MgAcCsTe3 (Cmcm) by DFT-PBEsol => cell volume per atom 41.1 A^3/atom
Ta2CuTlS4 (R3m) by r2SCAN+rVV10 => cell volume per atom 19.0 A^3/atom
ReZrSr2O6 (C2/m) by DFT (r2SCAN) => cell volume per atom 13.3 A^3/atom
Al6Cu2OsNi (P3m1) by DFT (r2SCAN) => cell volume per atom 14.7 A^3/atom
VCr2O6 (P4_2/mnm) by r2SCAN+U => cell volume per atom 9.6 A^3/atom
Pb2Cs2S3 (C2) by DFT (r2SCAN) => cell volume per atom 40.8 A^3/atom
CaIn2P2 (P63/mmc) by DFT (r2SCAN) => cell volume per atom 24.8 A^3/atom; vs experiment: volume = 24.39 Å³/atom (90 K, diffraction)
Sc2O3 (Fddd), spin-paired calculation by r2SCAN+U => cell volume per atom 12.7 A^3/atom; vs experiment: Sc2O3 (Ia-3): volume = 11.80 Å³/atom (diffraction)
corderoite (Hg3S2Cl2) (I213) by DFT-PBE => cell volume per atom 27.8 A^3/atom; vs experiment: volume = 25.52 Å³/atom (diffraction)
Ag2Na3Te2I (R-3m) by r2SCAN+rVV10 => cell volume per atom 27.8 A^3/atom
NaTe (P6_3/mmc) by DFT-PBE => cell volume per atom 32.8 A^3/atom
double perovskite TaScSr2O6 (P2_1/c) by DFT (r2SCAN) => cell volume per atom 13.1 A^3/atom
ZrIr (Cmcm) by DFT (r2SCAN) => cell volume per atom 18.2 A^3/atom; vs experiment: ZrIr (Pm-3m): volume = 18.26 Å³/atom (diffraction)
Be4Ni3V (P4/mmm) by DFT (r2SCAN) => cell volume per atom 9.4 A^3/atom
TaMgBiO6 (P-42_1m) by DFT (r2SCAN) => cell volume per atom 12.1 A^3/atom
MgLu2S4 (Pnma) by hybrid DFT (HSE06) => cell volume per atom 23.6 A^3/atom; vs experiment: MgLu2S4 (Fd-3m): volume = 23.44 Å³/atom (diffraction)
MnCsF4 (R-3) by r2SCAN+U+rVV10 => cell volume per atom 17.8 A^3/atom; vs experiment: MnCsF4 (P4/nmm): volume = 16.66 Å³/atom (diffraction)
LiNi2FeO4 (P4/mmm) by DFT (r2SCAN) => cell volume per atom 8.7 A^3/atom
NdRbSe2 (R-3m) by r2SCAN+rVV10 => cell volume per atom 32.3 A^3/atom; vs experiment: volume = 31.93 Å³/atom (153 K, diffraction)
CrI2 (P-31m) by r2SCAN+rVV10 => cell volume per atom 31.1 A^3/atom; vs experiment: CrI2 (Cmc21): volume = 33.43 Å³/atom (diffraction)
Co3GdSi2 (P6/mmm) by DFT (r2SCAN) => cell volume per atom 13.5 A^3/atom
CoSe (P6_3mc) by r2SCAN+rVV10 => cell volume per atom 20.9 A^3/atom; vs experiment: CoSe (P63/mmc): volume = 15.12 Å³/atom (diffraction)
NaEuZn3O5 (R3m) by DFT (r2SCAN) => cell volume per atom 12.9 A^3/atom
BeMnF4 (Cmcm) by DFT (r2SCAN) => cell volume per atom 11.8 A^3/atom